Calculated properties

Sc2RhO5 in C2/m was studied in DFT (r2SCAN), where its formation energy equals -2.6 eV atom⁻¹.
Within DFT (r2SCAN), Co2MnSi in Cmcm is found to have a formation energy of -0.4 eV atom⁻¹. In the lab, Co2MnSi (Fm-3m) shows a formation enthalpy of -169.6 kJ/mol, or -0.4394 eV/atom (powder, 298 K, high-temperature direct synthesis calorimetry).
Within r2SCAN+rVV10, Ta2VBi in P4/nmm is found to have a formation energy of 0.1 eV atom⁻¹.
Within r2SCAN+rVV10, Ca2ZrS4 in Pnma is found to have a formation energy of -2.2 eV atom⁻¹.
MgMn2NiAs2 in P-4m2 was studied in DFT (r2SCAN), where its formation energy equals -0.3 eV atom⁻¹.
Ga2IrO6 in C2 was studied in hybrid DFT (HSE06), where its formation energy equals -1.2 eV atom⁻¹.
Co6B in P4/mbm was studied in DFT (r2SCAN), where its formation energy equals 0.0 eV atom⁻¹.
Within DFT (r2SCAN), CaMn2Au4 in I4/mmm is found to have a formation energy of -0.5 eV atom⁻¹.
YMn3O5 in P3m1 was studied in DFT (r2SCAN), where its formation energy equals -2.5 eV atom⁻¹.
Within DFT (r2SCAN), CaNb6Ga in P4/nmm is found to have a formation energy of 0.0 eV atom⁻¹.
Ba2NiRuTe6 in P21212 was studied in DFT (r2SCAN), where its formation energy equals -1.0 eV atom⁻¹.
Within r2SCAN+rVV10, Zn11P6S2 in I-43m is found to have a formation energy of -0.4 eV atom⁻¹.
Within DFT (r2SCAN), Ba3Sr2(BO3)3Cl in C2221 (no spin) is found to have a formation energy of -3.1 eV atom⁻¹.
CaGeO2(O2) in Pmma was studied in DFT (r2SCAN), where its formation energy equals -1.9 eV atom⁻¹.
Within r2SCAN+rVV10, Al2NbVTe6 in C2/m is found to have a formation energy of -0.5 eV atom⁻¹.
Within r2SCAN+rVV10, Ni4Pd in I4/mmm is found to have a formation energy of 0.0 eV atom⁻¹.
Within DFT (r2SCAN), ZnGeSiO5 in P1 is found to have a formation energy of -2.2 eV atom⁻¹.
Within r2SCAN+rVV10, Rh2OS2 in R-3m is found to have a formation energy of -0.7 eV atom⁻¹.
Within r2SCAN+rVV10, stibnite-type BiSbSe3 is found to have a formation energy of -0.4 eV atom⁻¹.
Cu2Mn3GaO8 in P43212 was studied in r2SCAN+rVV10, where its formation energy equals -1.8 eV atom⁻¹.
Within r2SCAN+rVV10, ordered LiGa0.5Al0.5Te2 in I-4 is found to have a formation energy of -0.8 eV atom⁻¹.
Ga2TeF4 in P21/c was studied in r2SCAN+rVV10, where its formation energy equals -2.3 eV atom⁻¹.
Within DFT (r2SCAN), LiAl2PN4 in I-42m is found to have a formation energy of -1.3 eV atom⁻¹.
Within r2SCAN+rVV10, Sr2SnC3 in Pbam is found to have a formation energy of -0.3 eV atom⁻¹.
Within DFT (r2SCAN), Ca6Pt3Ge5P10 in P-1 is found to have a formation energy of -0.8 eV atom⁻¹.
Within DFT (r2SCAN), InMoO in P-3 is found to have a formation energy of -0.9 eV atom⁻¹.
Within hybrid DFT (HSE06), Zn2GeSe4 in I-4 is found to have a formation energy of -0.6 eV atom⁻¹.
Ta2WC2 in P4/nmm was studied in DFT (r2SCAN), where its formation energy equals -0.6 eV atom⁻¹.
orthorhombic strontium metaplumbate was studied in r2SCAN+rVV10, where its formation energy equals -2.0 eV atom⁻¹. In experiments on SrPbO3 (Pnma), the formation enthalpy is -949.4 kJ/mol (powder, 298.15 K, isoperibol solution calorimetry in 6M HCl).
NiFeHTeO6 in P21 was studied in r2SCAN+U, where its formation energy equals -1.3 eV atom⁻¹.
Within r2SCAN+U, nickel(II) tellurite in Pnma is found to have a formation energy of -1.2 eV atom⁻¹.
KLaVWO6 in R-3 was studied in hybrid DFT (HSE06), where its formation energy equals -2.7 eV atom⁻¹.